Computed values

Ca4Rh2NiPdZn2 [Cm]
functional: SevenNet-0 (machine-learned potential)
V/N: 20.8 Å3/atom

Ca3MgCu2 [P4/mmm, #123], (100) biaxial strain, ε = +1%
functional: LDA
V/N: 23.3 Å3/atom

HfRh2Ga [Immm]
functional: SG4
V/N: 15.0 Å3/atom

cadmium(II) bromide (CdBr2) [R-3m, #166]
functional: PET-OMAD-S+D3(BJ) (machine-learned potential)
V/N: 26.8 Å3/atom

BaMg2AgZn [I4mm, #107]
functional: HSE06
V/N: 27.0 Å3/atom

TaWGe [P4/nmm, #129]
functional: PET-OMAD-S (machine-learned potential)
V/N: 16.1 Å3/atom

InGa3Al2P2As4 [P1, #1]
functional: GFN1-xTB (tight binding)
V/N: 23.0 Å3/atom

layered hexagonal MgMoN2, (11-20) biaxial strain, ε = +1.6%
functional: PBEsol
V/N: 9.8 Å3/atom
observed: unstrained MgMoN2 (P63/mmc): volume 9.68 Å³/atom (298 K, diffraction)

CoIrF6 [R-3, #148], under an applied pressure of 3 GPa
functional: r2SCAN+rVV10
V/N: 11.2 Å3/atom

ordered In0.5Ga0.5P [Cm, #8]
functional: r²SCAN
V/N: 22.9 Å3/atom

KLi2As [Pmmn, #59]
functional: HSE06
V/N: 23.3 Å3/atom

K2SrI4 [C2/m, #12]
functional: PBEsol
V/N: 44.7 Å3/atom

HfZrN2O [I4mm, #107], under an applied pressure of 12 GPa
functional: MS0
V/N: 16.3 Å3/atom

CaBi2O6 [P-31m, #162]
functional: MACE-MPA-0 (machine-learned potential)
V/N: 15.4 Å3/atom

HfNb3S6Te2 [P3m1, #156]
functional: vdW-DF3-opt2
V/N: 21.6 Å3/atom

ScInS2 [R-3m]
functional: PBEsol
V/N: 21.6 Å3/atom

CsAuC2 [P4/mmm, #123]
functional: r²SCAN
V/N: 29.7 Å3/atom

Ga4As2BiP [I-4], +1.6% biaxial strain in the (110) plane
functional: GFN1-xTB (tight binding)
V/N: 27.2 Å3/atom

MgTaN2 [I41/amd]
functional: r²SCAN
V/N: 10.2 Å3/atom

stannite Cu2CdGeSe4 [I-42m], +1.6% uniaxial strain along [100]
functional: PBEsol
V/N: 22.7 Å3/atom

beryllium sulphide (BeS) [P4_2/mnm, #136]
functional: r2SCAN+rVV10
V/N: 15.0 Å3/atom

niobium metal (Nb) [Fddd, #70]
functional: LDA
V/N: 17.4 Å3/atom
observed: Nb (Im-3m): volume 18.07 Å³/atom (diffraction)

BaMgH2O2At2 [Cm, #8]
functional: PBEsol
V/N: 23.3 Å3/atom

RbMgAs3O6 [R3]
functional: r2SCAN+D3(BJ)-ATM
V/N: 18.0 Å3/atom

Ti2Ag [I4/mmm, #139], uniaxial strain ε = +2% along [100]
functional: GAM
V/N: 17.9 Å3/atom

KH3N3C3O3Cl [R3m, #160]
functional: OFR2
V/N: 15.3 Å3/atom

ZrCu2Sn [Fm-3m, #225]
functional: vdW-DF-C09
V/N: 16.2 Å3/atom

In4O5Te [C2/m, #12]
functional: MACE-MPA-0 (machine-learned potential)
V/N: 18.2 Å3/atom

ordered CSi0.25Ge0.75 [R3m, #160]
functional: r²SCAN
V/N: 13.0 Å3/atom

Sc3O [P6_3/mcm, #193]
functional: PBEsol
V/N: 17.7 Å3/atom

MgBeGe2P4 [I-4], -1.2% biaxial strain in the (001) plane
functional: r2SCANh
V/N: 19.4 Å3/atom

Y4S5Te [C2/m]
functional: r²SCAN
V/N: 27.7 Å3/atom